DFT results

Compound  Symmetry  Method  Result  expt.
CaAg2SiSe4  I222, orthorhombic  r²SCAN+rVV10  magnetization M 0.0 μB per atom  -
4H-ZnS  P63mc  strained cells' levels (r²SCAN, without spin-orbit coupling)  electron DP constant 6.6 eV  -
Rb3PdO2  P41212, tetragonal  r2SCAN  theoretical density 4.39 g/cm^3; energy relative to competing phases 8 meV atom⁻¹; cohesive energy 2.99 eV/atom  -
Y3Te2S2  C2/m, monoclinic  Ziman's formula (on r²SCAN's electron-phonon coupling, with PBEsol's spin-orbit correction)  phonon-limited TCR at 300 K (r2SCAN, including any SOC correction) 0.362 % per K  -
CaLaFeSbO6  P21, monoclinic  r²SCAN+U  maximum magnetic moment on an individual atom 3.40 μB; net magnetization 0.00 T; energy of the lowest non-ferromagnetic order relative to the ferromagnetic state -8 meV per magnetic atom  -
Os3Sn7  Im-3m, cubic  r2SCAN  shear modulus of elasticity 37 GPa; Young's modulus (Y) 103 GPa  -
As2Te3  P21/c, monoclinic  r²SCAN+rVV10  cell volume per atom 31 Å³/atom  As2Te3 (C2/m): volume 28.47 Å³/atom (diffraction)
MgAl  P4/mmm, tetragonal  r²SCAN+rVV10  calculated band gap 0.0 eV  MgAl (phase not stated): band gap 0 eV (metallic, no gap)